Calculated properties

Formula & Space group & System & observed & Theory & Remark & Result \\
\hline
Na₂TeO & P31m & - & - & DFT-PBE & - & cell volume per atom 24 Å^3/atom \\
Au3Cu & Pm-3m & +2% uniaxial strain along [001], other dimensions held & unstrained Au3Cu (ordered L1_2, Pm-3m): band gap = 0 eV (metallic, no gap) & DFT-r2SCAN & - & computed bandgap 0.0 eV \\
ZnGeTi₂O₆ & R3 & (0001) biaxial strain, ε = -1% & - & DFT-r2SCAN & - & unit-cell parameter a 5.089 Å; c-axis lattice parameter 14.79 Å; mass per unit volume 4.952 g cm⁻³; nearest-neighbor distance averaged over all atoms 1.915 Å; smallest first-neighbour distance of oxygen 1.865 Å; maximum first-shell bond length around oxygen 2.055 Å \\
Ir₃AgCu₄Al₈ & Cm & (100) biaxial strain, ε = -1% & - & PET-OMAD-S (machine-learned potential) & - & elastic strain energy 2.298 meV per atom; average in-plane stress (tensile positive) -2.502 GPa \\
CaFeCoBi₂ & I4̄m2 & - & - & PET-OMat-S (machine-learned potential) & without LO-TO splitting & ω_max(Γ) 205 cm⁻¹ \\
Mg₄MnNi₃O₈ & R3̄m & - & - & PBE+U & - & largest atomic spin magnetic moment 4.580 Bohr magnetons \\
MnFePd₃Ni₃ & Amm2 & - & - & RPBE & - & cell volume per atom 14 Å^3/atom \\
orthorhombic PtSi & Pnma & (100) biaxial strain, ε = +3% & - & DFT-PBEsol & - & maximum first-shell bond length around platinum 3.002 Å; strain perpendicular to the (100) plane -2.457 % \\
InSc3N4 & Pmm2 & +3% biaxial strain in the (001) plane, other dimensions held & - & DFT-r2SCAN & - & me* 0.37 m_e \\
monoclinic WP₂ & - & - & volume = 14.60 Å³/atom (diffraction) & DFT-PBEsol & - & cell volume per atom 14 Å^3/atom \\
CdO & Fm3̄m & - & volume = 12.95 Å³/atom (diffraction) & DFT-PBE & - & cell volume per atom 14 Å^3/atom \\
In2AlN3 & Immm & - & - & DFT-r2SCAN & - & mass per unit volume 7.345 g cm⁻³; nearest-neighbor distance averaged over all atoms 2.166 Å; unit-cell parameter a 3.133 Å; b 4.523 Å; c-axis lattice parameter 9.528 Å; average of the 6 shortest interatomic distances from the In site 2.287 Å \\